DFT-HSE06 predicts that the (010) surface of NiYb in Pnma (11.7 Å slab) (remark: doubtful) has a work function of 3.15 eV.
DFT-PBEsol gives the (101) surface of Ba<sub>2</sub>Sr<sub>4</sub>Bi<sub>3</sub>O<sub>2</sub> in I4/mmm (14.9 Å slab) a density of states within about 0.2 eV of the Fermi level of 0.583 states/eV per atom.
DFT-HSE06 predicts that Ga substituting for Al (GaAl) in BaPd<sub>2</sub>Al in R-3m (sublattice concentration 1/8) has a density of states within about 0.4 eV of the Fermi level of 0.401 states/eV per atom.
DFT-r2SCAN predicts that Sn substituting for In in Nb2Ir2In in P4/mbm (1 in 6) has a density of states within about 0.4 eV of the Fermi level of 0.488 states/eV per atom.
HSEsol predicts that Cl substituting for O in cubic antiperovskite Ca3GeO in Pm-3m (1 in 8) has a computed widest gap near the Fermi level of 0.231 eV, a net spin moment of the cell of 1.001 μB and a largest spin moment on one atom of 0.014 μB. Experimentally, Ca3GeO (Imma) has an optical gap of 0.8 eV (from a Tauc plot for a direct gap, at room temperature, by diffuse reflectance, on a pressed powder).
DFT-HSE06 gives the (010) surface of AgZnGaTe<sub>3</sub> in Cm (4.3 Å slab) a mean distance to the nearest neighbour of 2.591 Å, a distance between the film's outermost nuclei of 2.775 Å and a shortest distance between two atoms of 2.542 Å.
DFT-r2SCAN predicts that the (11-20) surface of Ga3AlN2P2 in R3m (5.3 Å film) has a computed band gap of 0.95 eV.
DFT-PBEsol predicts that a neutral Si vacancy in Ba2SiSe4 in Ama2 (28-atom cell) has a computed widest gap near the Fermi level of 1.546 eV and a computed gap between filled and empty levels of 1.546 eV.
LAK predicts that Ti substituting for Al (TiAl) in sodalite-type Ca<sub>4</sub>Al<sub>6</sub>O<sub>13</sub> (sublattice concentration 1/12) has a net spin moment of the cell of 0.926 μB and a largest spin moment on one atom of 0.806 μB.
DFT-r2SCAN gives Hf<sub>2</sub>ZrPt<sub>3</sub>Al<sub>3</sub> in Amm2 (remark: doubtful: the cells may differ in a second way, such as a distortion that only some of them made, so their differences needn't come from the stated change) a density of states within about 0.4 eV of the Fermi level of 0.558 states/eV per atom.
r²SCAN+rVV10 predicts that Pd substituting for Pt (PdPt) in Hf<sub>6</sub>PtBi in Pm-3 (sublattice concentration 1/4) has a density of states within about 0.4 eV of the Fermi level of 0.781 states/eV per atom.
mBEEF gives the (010) surface of Ca<sub>3</sub>Ni<sub>2</sub>Ga<sub>4</sub> in C2/m (8.6 Å slab) a density of states within about 0.2 eV of the Fermi level of 0.510 states/eV per atom.